Calculated properties

HSE run on La2MoO6 (lanthanum molybdenum oxide) in I-42m finished: theoretical Eg (direct) = 5.088 eV, median optical transition energy = 9.420 eV; vs lab value: band gap = 3.65 eV (powder, absorption edge from reflection spectrum)
MACE-MPA-0+D3(BJ) (machine-learned potential) run on In5Ga3Te4Se4 in P3m1, -1.5% isotropic strain within the (0001) plane finished: V/N = 29.9 Å³ per atom
LDA run on CdZn2STe2 in C222, +2% isotropic strain within the (001) plane finished: theoretical band gap Eg = 0.00 eV
rev-vdW-DF2 run on Hf3NbO8 (hafnium niobium oxide) in P-4m2, -2.25% isotropic strain within the (001) plane finished: strain energy = 20.78 meV/atom, avg. in-plane stress (+ = tension) = -14.15 GPa
rev-vdW-DF2 run on TiPt2Se5Te in Cm finished: V/N = 23.2 Å³ per atom
GGA-PBEsol run on ordered Sb2S0.5Se2.5 in C2/m finished: density of electronic states g(E) within roughly 0.2 eV on either side of the Fermi level = 0.162 states/eV per atom
GGA-PBEsol run on Li9NSe3 in Pm-3m, on the lattice of Li9NS3 finished: median optical transition energy = 6.206 eV
HSE run on Ba2ScFeO6 (barium scandium iron oxide) in Fm-3m finished: theoretical band gap Eg = 1.50 eV
LAK run on MgZn4S3Se2 in R3m finished: theoretical Eg (direct) = 2.426 eV
r2SCAN+D3(BJ) run on C26H8Br2F14N2O4 in P-1 finished: K0 = 11 GPa
r2SCAN+rVV10 run on Re2MoTe6 (rhenium molybdenum telluride) in C2/m, at a pressure of 2 GPa finished: V/N = 24.0 Å³ per atom
SCAN+rVV10 run on ScAg5As (scandium silver arsenide) in P4/mmm, +2% isotropic strain within the (001) plane finished: density of electronic states g(E) within roughly 0.2 eV on either side of the Fermi level = 0.460 states/eV per atom
r²SCAN run on K2AuCuSe2 (potassium gold copper selenide) in C2/m (remark: without LO-TO splitting) finished: top zone-centre optical mode = 312 cm⁻¹
MACE-MPA-0 (machine-learned potential) run on CrSi2-type WAl2 finished: V/N = 15.2 Å³ per atom
AM05 run on Cs2KVCl6 (cesium potassium vanadium chloride) in Fm-3m finished: net spin moment = 0.20 Bohr magnetons per atom
GGA-PBEsol run on CoIrAgAl3 intermetallic in I4/mmm (remark: without LO-TO splitting) finished: top zone-centre optical mode = 378 cm⁻¹
MACE-MPA-0 (machine-learned potential) run on Sr2IrInO6 (strontium iridium indium oxide) in C2/m, (001) in-plane biaxial strain of +1.5%, no out-of-plane cell relaxation finished: strain energy = 5.303 meV/atom, avg. in-plane stress (+ = tension) = 4.031 GPa
mBJ run on SrPtTeO6 in P312 finished: theoretical band gap Eg = 3.31 eV
SevenNet-l3i5+D3(BJ) (machine-learned potential) run on C6H16O4P2 in P-1, at a pressure of 8 GPa finished: V/N = 6.4 Å³ per atom; vs lab value: C6H16O4P2 (P-1) at ambient pressure: volume = 9.21 Å³/atom (294 K, diffraction)
PET-OMAD-S (machine-learned potential) run on PbGe4 in R-3m (remark: without LO-TO splitting) finished: top zone-centre optical mode = 282 cm⁻¹
HSE run on Sr4Al5Sn intermetallic in Amm2, fixed Sr4Al5Ga cell finished: theoretical band gap Eg = 0.00 eV
LDA run on ordered Mg0.8Zn0.2Se in R-3m (remark: doubtful: it includes the strain energy of another functional's geometry) finished: enthalpy of formation = -1.15 eV/atom
PET-MAD-S 1.6 (machine-learned potential) run on Al3B4N6As in R3m finished: elastic modulus C44 = 73.10 GPa, Voigt-Reuss-Hill Poisson ratio ν_VRH = 0.317, longitudinal wave velocity of the polycrystalline aggregate = 9.656 km/s, polycrystalline shear wave velocity = 4.995 km/s, Debye temperature derived from elastic moduli = 802.4 K
LDA run on FeCo5Zn2 intermetallic in I4/mmm finished: enthalpy of formation = 0.00 eV/atom
LDA run on CuAg6Sb2 (copper silver antimonide) in P-62m (remark: doubtful: it includes the strain energy of another functional's geometry) finished: enthalpy of formation = 0.20 eV/atom
GGA-PBEsol run on ordered Si1.5Ge0.5C3 in Cm finished: V/N = 9.8 Å³ per atom
r²SCAN run on AuTlI4 (gold thallium iodide) in C2/m, at a pressure of 2 GPa finished: longest I bond length in the first coordination shell = 2.649 Å, volume strain εV = -12.09 %
vdW-DF2 run on MoCr2Ge (molybdenum chromium germanide) in Ama2, -2% isotropic strain within the (010) plane finished: density of electronic states g(E) within roughly 0.2 eV on either side of the Fermi level = 0.692 states/eV per atom
r²SCAN run on C6GeSi5 in P3m1 finished: theoretical density = 3.595 g/cm3, mean NN distance = 1.854 Å, lattice parameter a = 3.034 Å, lattice parameter c = 16.52 Å, ⟨dNN⟩ (C site, 4-fold coordination) = 1.827 Å
GAM run on Hg5ZnS4TeSe in Pm, at a pressure of 0.5 GPa finished: V/N = 28.9 Å³ per atom
AM05 run on Sc3Pd2Al4 intermetallic in P-6 finished: enthalpy of formation = -0.73 eV/atom
r²SCAN run on MoGe2 in P6222, +0.75% biaxial strain in the (0001) plane finished: V/N = 15.2 Å³ per atom; vs lab value: unstrained MoGe2 (Pnma): volume = 15.65 Å³/atom (diffraction)